Task: estimate the PBEsol+D3(BJ) result for the Pb2CGe (11-20) surface (space group No. 160) (film thickness 6.1 Å).
Answer: work function Φ 3.36 eV

Task: estimate the r2SCAN meta-GGA result for the NbSrO3 (001) surface (space group No. 62) (film thickness 8.5 Å).
Answer: work function Φ 2.77 eV

Task: estimate the HSE06 hybrid DFT result for F_O (site 4 of 8) in ordered Hf0.5Ti0.5NbO4 (space group No. 6) (1 out of 16) (remark: doubtful: it includes the strain energy of another functional's geometry).
Answer: substitutional energy 0.89 eV

Task: estimate the DFT (PBEsol) result for Sn3Ag2Se8 (space group No. 12).
Answer: GH 13.53 GPa, VRH Young's modulus 37.04 GPa, isotropic Poisson ratio (VRH) 0.369, polycrystalline longitudinal sound velocity 3.272 km s⁻¹, transverse elastic wave velocity in the polycrystal 1.490 km s⁻¹ and Debye temperature derived from elastic moduli 170.5 K

Task: estimate the OFR2 result for Ti_W in WB2 (space group No. 166) (25% Ti substitution).
Answer: density of states within about 0.4 eV of the Fermi energy 0.260 states/eV per atom

Q: What does HSE12 give for LaAu3Al3 (space group Pmmn)?
A: The calculated bandgap is 0.00 eV.

Q: What does HSE06 hybrid DFT give for La_Ba in V3BaO8 (space group No. 11) (1 out of 4)?
A: The calculated HOMO-LUMO gap is 0.508 eV, the total spin moment ms of the cell is 5 Bohr magnetons and the maximum site-projected spin moment is 0.834 Bohr magnetons.

Q: What does r2SCAN+SOC give for the ordered Ta0.6Nb0.4W (110) surface (space group No. 10) (film thickness 4.7 Å)?
A: The work function Φ is 4.02 eV.

Task: estimate the EV93 result for the In2ZnPd3 (101) surface (space group No. 123) (film thickness 12.0 Å).
Answer: work function Φ 3.71 eV

Task: estimate the DFT (PBEsol) result for Ag7Cu2 (space group No. 162).
Answer: bulk modulus K 126 GPa

Q: What does DFT (PBEsol) give for Ga2S2Se (space group I41md)?
A: The bulk modulus K is 28 GPa.

Task: estimate the HSE06 hybrid DFT result for LaPdIn4Ga2 (space group P4/mmm).
Answer: density of states within about 0.4 eV of the Fermi energy 0.245 states/eV per atom

Q: What does r2SCAN meta-GGA give for AuAg3Ca2Ge2S8 (space group No. 3)?
A: The effective mass of electrons is 0.62 m0.

Q: What does r2SCAN meta-GGA give for neutral Vac_P (site 3 of 4) in ordered In0.125Ga0.875P (space group No. 38) (32-atom simulation cell)?
A: The mean outward relaxation of the nearest neighbours around the defect is -0.100 angstrom and the greatest distance moved by any host atom is 0.525 angstrom.

Q: What does r2SCAN+D3(BJ) give for AsP5 (space group No. 8)?
A: The reciprocal of the direction-averaged inverse hole effective mass is 0.390 m0.

Task: estimate the DFT (PBEsol) result for the (100) surface of PrCoGe3 (space group I4mm) (4.2 Å film) (remark: doubtful).
Answer: work function Φ 4.35 eV

Q: What does SevenNet-0 (machine-learned potential) give for the TaTlF6 (11-20) surface (space group No. 166) (film thickness 11.6 Å)?
A: The surface energy γ is 0.10 J/m².

Q: What does DFT (PBEsol) give for In2SrI4 (space group No. 12)?
A: The transverse elastic wave velocity in the polycrystal is 1.065 km s⁻¹ and the Debye temperature derived from elastic moduli is 102.5 K.

Task: estimate the r2SCAN meta-GGA result for Te_Se in CdPb2S2Se (space group No. 1) (1 out of 5).
Answer: a 4.276 angstrom, length of lattice vector b 4.463 angstrom, lattice parameter c 9.128 angstrom, ⟨dNN⟩ (dopant site, 6-fold coordination) 3.168 angstrom and ΔV/V (per-atom volumes) 2.035 %

Task: estimate the mTASK result for Ga3Ru2Ca (space group No. 63).
Answer: density of states within about 0.4 eV of the Fermi energy 0.485 states/eV per atom

Task: estimate the r2SCAN+SOC result for the Al2Cu2Ag3 (11-20) surface (space group No. 160) (film thickness 4.2 Å).
Answer: work function Φ 4.51 eV

Q: What does r2SCAN meta-GGA give for neutral Vac_K (8-fold site) in CrK3O8 (space group No. 121) (24-atom simulation cell) (remark: doubtful)?
A: The total spin moment ms of the cell is 1 Bohr magnetons.

Task: estimate the vdW-DF3-opt1 result for Sn_Mg in ilmenite-type MgGeO3 (1 out of 8).
Answer: substitutional energy 5.70 eV

Q: What does HSE06 hybrid DFT give for the Ge3Se4 (110) surface (space group No. 12) (film thickness 7.1 Å)?
A: The work function Φ is 5.12 eV.

Q: What does r2SCAN meta-GGA give for O_B in AlB2-type YB2 (space group No. 191) (1 out of 16)?
A: The density of states within about 0.4 eV of the Fermi energy is 0.257 states/eV per atom.

Task: estimate the rMS-RPBEl result for the IrFeTi2 (110) surface (space group No. 225) (film thickness 4.3 Å) (remark: doubtful).
Answer: calculated bandgap 0.00 eV

Q: What does DFT-LDA give for a (001) film of Ni6PdFe2 (ca. 7 Å thick, in the ordered crystal's own setting, outermost Ni sites occupied by Pt)?
A: The calculated bandgap is 0.00 eV.

Task: estimate the r2SCAN meta-GGA result for the Hf2N (10-10) surface (space group No. 164) (film thickness 13.9 Å).
Answer: calculated bandgap 0.00 eV

Q: What does r2SCAN meta-GGA give for AlRhLi2 (space group No. 216)?
A: The cell volume per atom is 13.2 Å^3/atom.
When AlRhLi2 (F-43m) is measured, the volume is 13.57 Å³/atom (diffraction).

Q: What does GW (G0W0@r2SCAN) give for delafossite LaCuO2 (space group R-3m)?
A: The strong optical absorption onset E_onset at 10 μm⁻¹ is 3.776 eV, the R(589 nm) is 14.70 %, the real refractive index (589 nm) is 2.243, the extinction coefficient at 589 nm is 0.000, the real refractive index (193 nm) is 2.059 and the extinction coefficient at 193 nm is 0.701.

Q: What does DD-RSH-CAM give for Mg_Zn in cubic ZnO2 (25% Mg substitution)?
A: The calculated widest DOS gap near the Fermi level EF is 7.007 eV and the calculated HOMO-LUMO gap is 7.007 eV.
Experimentally, ZnO2 (Pa-3) has a band gap of 4.6 eV (nanostructure, optical absorption).

Task: estimate the DFT (PBEsol) result for Ag substituting for Pt in PtNiAl2 (space group I-4m2) (1 in 9).
Answer: density of states within about 0.4 eV of the Fermi energy 0.247 states/eV per atom